Computed values

AuCs4ORb2 (Cm, #8)
functional: DFT-r2SCAN
volume: 65.8 Å^3/atom

CuF5Ru (Imm2, #44)
functional: DFT-r2SCAN
volume: 13.8 Å^3/atom

ScCoGe (P-62m)
functional: DFT-r2SCAN
volume: 15.6 Å^3/atom

AgCoH6Rb2 (P-3m1, #164)
functional: DFT-r2SCAN
volume: 15.1 Å^3/atom

Mg4NiPd3 (R-3m, #166)
functional: DFT-r2SCAN
volume: 15.2 Å^3/atom

MgRh2 (P63/mmc, #194)
functional: DFT-r2SCAN
volume: 15.7 Å^3/atom

Cu3SSe2 (Cc, #9)
functional: DFT-r2SCAN
volume: 19.1 Å^3/atom

AgBrCl2Sr (P21/m, #11)
functional: r2SCAN+rVV10
volume: 29.4 Å^3/atom

Al2CrNi (P4/mmm, #123)
functional: DFT-r2SCAN
volume: 12.9 Å^3/atom

CeCsNaO3 (P21/m, #11)
functional: DFT-r2SCAN
volume: 20.4 Å^3/atom

Sr3Pt4Ga2 (C2/m)
functional: DFT-r2SCAN
volume: 22.6 Å^3/atom

AlB2Cr2 MAB phase
functional: DFT-r2SCAN
volume: 9.4 Å^3/atom

CaCuSb (P-6m2, #187)
functional: DFT-r2SCAN
volume: 23.5 Å^3/atom
measured: CaCuSb (P63/mmc): volume = 23.29 Å³/atom (diffraction)

Ba2GaSe5Zr (Cmc21, #36)
functional: r2SCAN+rVV10
volume: 28.0 Å^3/atom

CaK4O8Pu3 (R-3m, #166)
functional: r2SCAN+U
volume: 16.9 Å^3/atom

MnO6PtTi (P-31c, #163)
functional: r2SCAN+U
volume: 9.9 Å^3/atom